Simulation summary

AM05 predicts that CaMgTe2Se8 (I-4) (on the lattice of CaMgW2Se8) has an electronic density of states near the Fermi level (within about 0.4 eV) of 0.478 states/eV per atom. DFT (PBEsol) predicts that Nb₂Co₂CuAg (Pmma, orthorhombic) (under +1.5% shear between [100] and [010]) has an electronic density of states near the Fermi level (within about 0.4 eV) of 1.298 states/eV per atom, a spin polarisation near the Fermi level of -2.54 %, a maximum local spin moment of 0.460 Bohr magnetons, an elastic strain energy of 0.749 meV/atom and a shear stress τ of 1.170 GPa. DFT (PBE) gives Nb₈C₅N (Cmmm, orthorhombic) ((010) in-plane biaxial strain of -0.5%) an electronic density of states near the Fermi level (within about 0.4 eV) of 0.416 states/eV per atom. DFT (PBEsol) predicts that Fe9Co5Ni2 (P4/mmm) (-1.2% uniaxial strain along [100]) has an electronic density of states near the Fermi level (within about 0.4 eV) of 0.942 states/eV per atom, a spin polarisation near the Fermi level of -60.20 %, a maximum local spin moment of 2.686 Bohr magnetons, an elastic strain energy of 0.662 meV/atom and a uniaxial stress (+ tensile, − compressive) of -1.320 GPa. vdW-DF-cx predicts that In₃Cu₅O₄ (C2/m, monoclinic) has an electronic density of states near the Fermi level (within about 0.4 eV) of 0.259 states/eV per atom. DFT (PBEsol) gives O3-NaTiO₂ an electronic density of states near the Fermi level (within about 0.4 eV) of 0.463 states/eV per atom. DFT (PBEsol) predicts that MnZn₃ (P4/mmm, tetragonal) ((001) in-plane biaxial strain of +1.6%) has an electronic density of states near the Fermi level (within about 0.4 eV) of 0.418 states/eV per atom and a maximum local spin moment of 3.115 Bohr magnetons. Experiment gives unstrained MnZn3 (α) an ordered moment of 2.5 μB (for Mn, neutron diffraction). DFT (PBEsol) gives ZrTiN2 (C2/m) (-4.5% uniaxial strain along [001], other dimensions held) an electronic density of states near the Fermi level (within about 0.4 eV) of 0.360 states/eV per atom, an elastic strain energy of 36.84 meV/atom and a uniaxial stress (+ tensile, − compressive) of -25.62 GPa. DFT (PBE) gives CoCu (C2/m, monoclinic) (C2/m atomic arrangement) an electronic density of states near the Fermi level (within about 0.4 eV) of 0.952 states/eV per atom, a spin polarisation near the Fermi level of -63.86 %, a maximum local spin moment of 1.620 Bohr magnetons and an energy per atom referenced to the Cm atomic arrangement of -8.570 meV/atom. DFT (r2SCAN) predicts that Hf₂Nb₂Mo₂C₅ (Cm, monoclinic) ((001) in-plane biaxial strain of +0.8%) has an electronic density of states near the Fermi level (within about 0.4 eV) of 0.338 states/eV per atom, an elastic strain energy of 2.292 meV/atom and an average in-plane normal stress (+ tensile, − compressive) of 3.750 GPa. DFT (r2SCAN) gives HfAl (P-6m2) an electronic density of states near the Fermi level (within about 0.4 eV) of 0.896 states/eV per atom. rVV10 gives PtMo3Te8 (Pmm2) (+1.5% biaxial strain in the (010) plane, other dimensions held) an electronic density of states near the Fermi level (within about 0.4 eV) of 0.424 states/eV per atom, an elastic strain energy of 4.385 meV/atom and an average in-plane normal stress (+ tensile, − compressive) of 1.699 GPa. DFT (PBE) gives wolframite-type FeWO₄ ([001] axis strained by +1.6%, remaining dimensions unchanged) an electronic density of states near the Fermi level (within about 0.4 eV) of 0.459 states/eV per atom, a spin polarisation near the Fermi level of -99.82 %, a maximum local spin moment of 3.579 Bohr magnetons, an elastic strain energy of 2.093 meV/atom and a uniaxial stress (+ tensile, − compressive) of 4.144 GPa. Measurements on unstrained FeWO4 (P2/c) find an ordered moment of 4.75 μB (for Fe, 30 K, neutron powder diffraction). vdW-DF2 gives PtNi₃PbSi (P3m1, trigonal) (same cell size and shape as PtNi₃GeSi) an electronic density of states near the Fermi level (within about 0.4 eV) of 0.475 states/eV per atom. DFT (PBE) gives Ti₂Al₃C₄ (P6₃/mmc, hexagonal) ((112̄0) in-plane biaxial strain of +1%) an electronic density of states near the Fermi level (within about 0.4 eV) of 0.165 states/eV per atom, an elastic strain energy of 2.534 meV/atom and an average in-plane normal stress (+ tensile, − compressive) of 3.748 GPa. PBE+D3(BJ) gives Al₂B₄N₅Sb (P3m1, trigonal) an electronic density of states near the Fermi level (within about 0.4 eV) of 0.210 states/eV per atom.